Calculated properties

crystal & space group & system & method & result & measured \\
\hline
LuTaO4 & Cmc21 & - & PBEsol & lowest optical-branch frequency at the BZ center (negative for an imaginary mode) 62.20 cm⁻¹; orientationally averaged electronic relative permittivity ε$_{r}$,∞ 4.821; orientationally averaged refractive index in the long-wavelength limit 2.196 & LuTaO4 (M'-type fergusonite, P2/a, P2/c): electronic permittivity = 4.18 (ceramic, 300 K, infrared reflectivity fit) \\
Ba$_{2}$ZnF$_{6}$ (barium zinc fluoride) & P$\bar{3}$m1 & uniaxial [0001] strain of +0.75% & r2SCAN & unit-cell edge length a 5.773 angstrom; lattice parameter c 4.532 angstrom; mass per unit volume 5.763 g/cm³; mean nearest-neighbour (NN) spacing 2.191 angstrom; shortest Ba nearest-neighbour distance 2.768 angstrom; longest Ba bond length in the first coordination shell 2.892 angstrom & - \\